DFT results

* Ba2TiNbO6 (space group P-3m1): SevenNet-0 (machine-learned potential) formation energy -2.79 eV atom⁻¹
* ordered Hf0.5Ti0.5Si2 (space group F222): PBEsol formation energy -0.61 eV atom⁻¹
* HfZrNi6B (space group P4mm): SevenNet-0 (machine-learned potential) formation energy -0.49 eV atom⁻¹
* LaTaO4 (space group Cmc2_1): r²SCAN (remark: doubtful: it includes the strain energy of another functional's geometry) formation energy -3.56 eV atom⁻¹
* TiRuIr2O8 (space group Cmm2): SevenNet-0 (machine-learned potential) formation energy -1.39 eV atom⁻¹
* ordered In0.25Ga0.25Al0.5P (space group Cm): PBEsol formation energy -0.42 eV atom⁻¹
* ordered ReS0.5Se1.5 (space group P-3m1): PBE+D3(BJ) formation energy -0.18 eV atom⁻¹
* Tl3Ge (space group P63/mmc): PBE (remark: doubtful: it relaxed to a cell whose proportions differ from the given one's by over 8%) formation energy 0.16 eV atom⁻¹
* ordered Sc0.75In0.25N (space group C2/c): SevenNet-l3i5 (machine-learned potential) formation energy -1.38 eV atom⁻¹
* BiVS4 (space group P2/m): PBE+D3(BJ) formation energy -0.55 eV atom⁻¹
* NaGeI3 (space group R3m): r²SCAN formation energy -0.81 eV atom⁻¹
* Co3PtGeSi3 (space group Pm): revPBE formation energy -0.42 eV atom⁻¹
* CaPbTi2O6 (space group P4mm): SevenNet-l3i5+D3(BJ) (machine-learned potential) formation energy -2.77 eV atom⁻¹
* BaScBO3F2 (space group P-62c): SevenNet-0 (machine-learned potential) formation energy -3.32 eV atom⁻¹
* ReSSe (space group R3m): r²SCAN (remark: doubtful: it includes the strain energy of another functional's geometry) formation energy -0.19 eV atom⁻¹
* GaB2Sb3 (space group P3m1): PET-OMat-S (machine-learned potential) formation energy 0.36 eV atom⁻¹
* GeZrTi2O8 (space group Imm2): LAK (remark: doubtful: it includes the strain energy of another functional's geometry) formation energy -3.08 eV atom⁻¹
* InVC2 (space group P3m1), ordering with P3m1 symmetry, 10% of pairs unlike: r²SCAN (remark: doubtful: it includes the strain energy of another functional's geometry) formation energy 0.55 eV atom⁻¹
* Lu2Zr3Al3 (space group Amm2): SevenNet-0 (machine-learned potential) (remark: doubtful: it relaxed to a cell whose proportions differ from the given one's by over 8%) formation energy -0.22 eV atom⁻¹
* Fe2Pd5Cu3B2 (space group F-43m): PBE formation energy -0.10 eV atom⁻¹
* ordered HfS0.5Se0.5Te (space group Cm): PBE+D3(BJ) formation energy -1.15 eV atom⁻¹
* zinc-blende GaN (space group F-43m): WC (remark: doubtful: it includes the strain energy of another functional's geometry) formation energy -0.57 eV atom⁻¹; vs measured: GaN (P63mc): formation enthalpy = -37.7 kcal/mol (standard heat of formation extracted from N2 equilibrium pressure curve, equilibrium N2 pressure)
* Ta2WSi6 (space group C222): SCAN (remark: doubtful: it includes the strain energy of another functional's geometry) formation energy -0.33 eV atom⁻¹
* NbRu4MoC6 (space group P-6m2): PBEsol formation energy 0.29 eV atom⁻¹
* Cd2Sn2C3 (space group R3m): PBE+D2 (remark: doubtful: it includes the strain energy of another functional's geometry) formation energy 1.04 eV atom⁻¹
* HfSi4Ge5 (space group Cm): PBEsol formation energy 0.15 eV atom⁻¹
* Sc5AlN6 (space group P31m): PET-OMat-S (machine-learned potential) formation energy -1.74 eV atom⁻¹
* ordered Sn0.5Si1.5GeC (space group Pm): r²SCAN formation energy 0.25 eV atom⁻¹
* MnAl6 (space group Cmcm): PET-OMat-S (machine-learned potential) formation energy -0.18 eV atom⁻¹; vs measured: formation enthalpy = -21.6 kcal/mol (298 K)
* Y3Sc2GaN6 (space group P3m1): PET-OMat-S (machine-learned potential) formation energy -1.49 eV atom⁻¹
* Rb4CaNi3F12 (space group R-3m): PBE+U formation energy -2.93 eV atom⁻¹
* YF3 (space group Fm-3m): r²SCAN formation energy -4.22 eV atom⁻¹; vs measured: YF3 (Pnma): formation enthalpy = -1720 kJ/mol, or -4.45 eV/atom (298 K, thermochemical tables)